Computed values

| Formula | Symmetry | Case | experiment | Theory | Remark | Volume [Å³ per atom] |
|---|---|---|---|---|---|---|
| ordered Sn0.25Si0.75 | Pmma, #51 | uniaxial [001] strain of -1% | - | GFN1-xTB (tight binding) | - | 24.2 |
| ordered Hf0.5Zr2.5Rh2Cu | I4mm, #107 | under biaxial strain of +3% in the (110) plane | - | DFT (PBEsol) | - | 17.2 |
| SiO2 | P2_1/c, #14 | under biaxial strain of -1.5% in the (100) plane | unstrained SiO2 (P3121): volume = 12.58 Å³/atom (diffraction) | MACE-MPA-0 (machine-learned potential) | doubtful: the cells may differ in a second way, such as a distortion that only some of them made, so their differences needn't come from the stated change | 15.3 |
| Ba2LaNbO6 | R-3 | - | Ba2LaNbO6 (C2/m): volume = 15.61 Å³/atom (300 K, diffraction) | mBEEF | - | 16.2 |
| vacancy-ordered double perovskite Cs2TeBr6 | - | - | volume = 35.85 Å³/atom (diffraction) | rSCAN | - | 37.4 |
| Ca2SrP2 | P-3m1, #164 | - | - | PET-OMat-S+D3(BJ) (machine-learned potential) | - | 27.6 |
| ReCsCl6 | R-3, #148 | - | - | r2SCAN+D3(BJ)-ATM | - | 27.8 |
| In4BAs4Sb | R3m | - | - | DFT (PBEsol) | - | 26.5 |
| CdMg2Te3 | Cmc2_1, #36 | - | - | optB88-vdW | - | 34.6 |
| Ga2IrRuSr | I-4m2, #119 | - | - | r2SCAN+SOC | - | 19.2 |
| Al2Mg6La | P4/mmm, #123 | - | - | SCAN | - | 23.3 |
| PdNi | R-3m, #166 | - | - | HSE06 hybrid DFT | doubtful | 13.7 |